First-principles data

Calculations on NaS2Sb [C2/m] with DD-r2SCANH with spin-orbit coupling yield a calculated Eg of 0.7 eV. In the lab, NaS2Sb (C2/c) shows an optical gap of 1.73 eV (at room temperature, by diffuse reflectance, on a powder).
With PBE0, we obtain for Ba8In8O19 [Cm] a calculated Eg of 3.2 eV.
With HSE06 hybrid DFT, we obtain for ZnAlAsS [Pmn21] a calculated Eg of 2.5 eV.
With HSE06 hybrid DFT, we obtain for Ga4GeS4 [Pa-3] a calculated Eg of 2.9 eV.
Calculations on monoclinic FOSc with PBE0 yield a calculated Eg of 7.2 eV.
With HSE06 hybrid DFT, we obtain for half-Heusler PtSnZr a calculated Eg of 1.3 eV.
With HSE06 hybrid DFT, we obtain for Al4BaF4O16Sr11 [P422] a calculated Eg of 6.1 eV.
With an optimally tuned hybrid with spin-orbit coupling, we obtain for As3Be2Ge2P [C2] a calculated Eg of 1.3 eV.
Calculations on KS3Tl [Cmc2_1] with r2SCAN+rVV10 yield a calculated Eg of 1.3 eV.
With r2SCAN meta-GGA, we obtain for Ga3LiMg3 [C2/m] a calculated Eg of 0.0 eV.
Calculations on Mn2O4Ti [Imma] with r2SCAN+U yield a calculated Eg of 0.8 eV.
With HSE06 hybrid DFT, we obtain for ClNTh [P4/nmm] a calculated Eg of 3.5 eV. Experiment gives ClNTh (P4/nmm) a band gap of 3.79 eV (UV-vis diffuse reflectance).